Simulation summary

We ran SevenNet-l3i5 (machine-learned potential) on Ca2HfO4 (I4/mmm) and found that its cell volume per atom is 14.4 Å3/atom. When SnWS3Se (C2/m, no. 12) is calculated with rev-vdW-DF2, the density of states within about 0.4 eV of the Fermi energy is 0.430 states/eV per atom. We ran r²SCAN on Ag2CaCl4 (C2/m) and found that its density is 3.648 g/cm3, its nearest-neighbor distance averaged over all atoms is 2.557 Å, its length of lattice vector a is 12.09 Å, its unit-cell parameter b is 4.199 Å, its cell parameter along the c axis is 7.337 Å and its β (conventional cell) is 103.7 °. We ran GGA-PBEsol on BaSr2CaS4 (Cmmm, no. 65) ((001) plane strained biaxially by -3%) and found that its orientationally averaged effective hole mass (harmonic average) is 0.492 m_e, its strain-induced change in total energy is 17.40 meV atom⁻¹ and its half-trace of the in-plane stress tensor (compression negative) is -3.477 GPa. When Cr2OSBr2 (Pmmn, no. 59) (at 1 GPa) is calculated with TM, the net spin moment is 1.00 μB per atom. When Zn6NSbBi2 (Fm-3m, no. 225) is calculated with GGA-PBEsol, the formation energy is 0.32 eV atom⁻¹. We ran GGA-PBEsol on InZr3Bi5 (P6/mmm, no. 191) (remark: doubtful) and found that its density of states within about 0.2 eV of the Fermi energy is 0.660 states/eV per atom. We ran GGA-PBEsol on CaIn2Se4 (P-42m) and found that its density is 4.400 g/cm3, its nearest-neighbor distance averaged over all atoms is 2.632 Å, its length of lattice vector a is 5.764 Å, its cell parameter along the c axis is 6.651 Å and its mean bond length between the Ca site and its 4 nearest neighbours is 2.824 Å. We ran GGA-PBEsol on LaTiNO2 (Pmma) and found that its cell volume per atom is 12.1 Å3/atom. When BaCu4As2 (R-3m) (-0.8% biaxial strain in the (0001) plane) is calculated with GGA-PBEsol, the cell volume per atom is 17.2 Å3/atom. Experiment gives unstrained BaCu4As2 (R-3m) a volume of 18.09 Å³/atom (diffraction). When B2PN (P-6m2, no. 187) (ordered Pmm2 structure with 0% unlike-atom pairs) is calculated with RPA@r2SCAN, the relative energy E_rel (reference: Amm2 ordering) is 410.4 meV atom⁻¹. When RbAgPtF6 (P312) is calculated with TASK, the calculated Eg^dir is 2.476 eV. When RePd5Si (P4/mmm, no. 123) is calculated with vdW-DF-C09 (remark: doubtful: it includes the strain energy of another functional's geometry), the formation energy is -0.09 eV atom⁻¹. When V7Mo2 (C2/m, no. 12) is calculated with r²SCAN, the cell volume per atom is 13.8 Å3/atom. When Sr2GaP2O8F2 (P21/c, no. 14) ((001) plane strained biaxially by +0.75%) is calculated with PET-OMAD-S+D3(BJ) (machine-learned potential), the lowest q = 0 optical phonon frequency ν_opt (minus sign if imaginary) is 62.81 cm⁻¹. We ran PBEsol+SOC on PtPd3Fe4 (I4/mmm) and found that its density of states within about 0.2 eV of the Fermi energy is 0.629 states/eV per atom, its largest single-site spin moment (m_max) is 2.863 μB and its largest magnitude of the atomic orbital moment μL is 0.075 μB. We ran GGA-PBEsol on GeAs2S2Te2 (Pmm2) (at 0.5 GPa) and found that its cell volume per atom is 24.0 Å3/atom. We ran HSE on GaAl4N2As3 (I-4m2, no. 119) (at 3 GPa) and found that its cell volume per atom is 16.4 Å3/atom. When CdGa4P4Se (R3m) (on the lattice of CdGa4As4Se) is calculated with r²SCAN, the orientationally averaged effective hole mass (harmonic average) is 0.192 m_e. When AuSnSb (F-43m, no. 216) is calculated with revTPSS (remark: doubtful), the density of states within about 0.4 eV of the Fermi energy is 0.346 states/eV per atom. When Mg4CdBeS6 (P2/m) is calculated with GGA-PBEsol (remark: doubtful), the me* is 0.33 m_e. When GeHfO4 (Amm2, no. 38) is calculated with GGA-PBEsol (remark: without LO-TO splitting), the top zone-centre optical mode is 992 cm⁻¹. We ran r²SCAN on Sr12Si3GeO4 (Pm, no. 6) and found that its length of lattice vector a is 7.134 Å, its unit-cell parameter b is 10.11 Å, its cell parameter along the c axis is 7.156 Å, its density is 4.093 g/cm3, its nearest-neighbor distance averaged over all atoms is 2.689 Å and its β (conventional cell) is 90.00 °. We ran PBEsol+DMFT on Co5Ni3Cu2 (Amm2) and found that its maximum dynamically screened moment of a d shell in the paramagnetic state is 1.024 μB, its max. d-shell μ_inst is 1.647 μB and its quasiparticle mass renormalization is 2.417.